First-principles data

We ran MACE-MPA-0 (machine-learned potential) on orthorhombic Na2TaNbO6 (Amm2) (+1.6% uniaxial strain along [010]) and found that its V/N is 13 Å³/atom.

We ran PBE0 on monoclinic BiMn2VO7 (Cm) (+2% biaxial strain in the (001) plane) and found that its net spin moment is 0.7 Bohr magnetons per atom.

When tetragonal ordered Sn0.25Ge0.75 (P-4m2) (+2% biaxial strain in the (110) plane, other dimensions held) is calculated with DFT (PBEsol), the average nearest-neighbor distance is 2.562 Å, the distance from tin to the closest atom in its first coordination shell is 2.650 Å and the largest Sn–ligand distance in the first coordination shell is 2.650 Å.

We ran HSE06@PBE on monoclinic LiBaB3S6 (Cc) (+3% biaxial strain in the (001) plane, other dimensions held) and found that its calculated energy band gap is 4.0 eV.

We ran HSE06 hybrid DFT on hexagonal AlBN2 (P-6m2) and found that its calculated minimum direct energy gap is 3.599 eV.

When CoAl (Pm-3m) is measured, the band gap is 0 eV (metallic, no gap). We ran DFT-LDA on rhombohedral CoAl (R-3m) (no spin) and found that its calculated energy band gap is 0.0 eV.

We ran RPBE on monoclinic Fe7Co4Ni3 (Pm) and found that its net spin moment is 1.9 Bohr magnetons per atom.

When TaNi3 (Pmmn) is measured, a = 4.24, b = 5.1, c = 4.52 Å (diffraction, on the paper's own axes). We ran DFT (PBE) on D0a TaNi3 (-2.4% uniaxial strain along [010]) and found that its length of lattice vector a is 4.271 Å, its lattice parameter b is 4.992 Å, its unit-cell parameter c is 4.590 Å, its density is 12.12 g cm⁻³, its average nearest-neighbor distance is 2.498 Å and its distance from nickel to the closest atom in its first coordination shell is 2.495 Å.

We ran TPSS on rhombohedral ordered AlAs0.5P0.5 (R-3m) and found that its calculated energy band gap is 0.0 eV.

We ran DFT-LDA on a 2D form of ordered Bi2S1.5Te1.5 (remark: doubtful) and found that its conduction band minimum below the vacuum level is 4.6 eV.

When a sheet of As2Se3 (+2.4% uniaxial strain along a shortest lattice vector, other dimensions held) is calculated with DFT-LDA, the E_vac − E_VBM is 5.4 eV.

We ran DFT (PBEsol) on TaCrN2 (P4/mmm) (+4.5% biaxial strain in the (001) plane) and found that its density of states within about 0.2 eV of the Fermi energy is 0.443 states/eV per atom, its avg. Fermi velocity vF is 6.257 10⁵ m/s, its degree of spin polarisation around EF is 11.62 %, its max. atomic spin moment ms is 2.571 μB, its E_strained − E_unstrained is 69.44 meV per atom and its ⟨σ∥⟩ (tension positive) is 22.68 GPa.

We ran DFT (PBE) on MgZnO2 (P3m1) and found that its ΔE relative to P4/mmm is -39.62 meV per atom.

We ran DFT (PBEsol) on Au2MgSnTe4 (I-42m) (at 1 GPa) and found that its length of lattice vector a is 6.361 Å, its unit-cell parameter c is 12.51 Å, its density is 6.872 g cm⁻³, its average nearest-neighbor distance is 2.714 Å and its ⟨d⟩ from the Mg site to its 4 NNs is 2.794 Å.

When rhombohedral TaWMoN3 (R3) (+4.5% biaxial strain in the (0001) plane) is calculated with DFT-LDA (remark: doubtful: the average over energy may be far from the value at the Fermi level itself, and can even change the other way), the density of states within about 0.2 eV of the Fermi energy is 0.533 states/eV per atom.

We ran r2SCAN meta-GGA on trigonal HfPbCSn (P3m1) (on the lattice of GePbCSn) and found that its density of states within about 0.2 eV of the Fermi energy is 0.561 states/eV per atom.

We ran optB88-vdW on zinc blende Sn0.5Ge0.5 (remark: doubtful) and found that its density of states within about 0.2 eV of the Fermi energy is 0.073 states/eV per atom.

When W2MoSi6 (C2/m) (+1.2% uniaxial strain along [001]) is calculated with DFT (PBE), the V/N is 14 Å³/atom.

We ran PBE+U on orthorhombic BaBiNiO4 (Pnma) and found that its length of lattice vector a is 7.302 Å, its lattice parameter b is 5.911 Å and its unit-cell parameter c is 11.30 Å.

We ran DFT (PBE) on orthorhombic ordered Hf0.5Zr0.5O2 (Pmmn) and found that its V/N is 11 Å³/atom.

We ran rSCAN on tetragonal SiPd (I-4m2) and found that its density of states within about 0.2 eV of the Fermi energy is 0.516 states/eV per atom.

When marcasite-type FeSe2 (+2% biaxial strain in the (010) plane) is calculated with r2SCAN meta-GGA, the E_strained − E_unstrained is 12.10 meV per atom and the ⟨σ∥⟩ (tension positive) is 5.749 GPa.

When ZrTiSi2 (Pmmm) is calculated with optB88-vdW, the V/N is 17 Å³/atom.

We ran PET-MAD-S 1.6 (machine-learned potential) on BaAlGe (P-6m2) (remark: without LO-TO splitting) and found that its highest-frequency Γ mode without LO–TO splitting is 340 cm-1.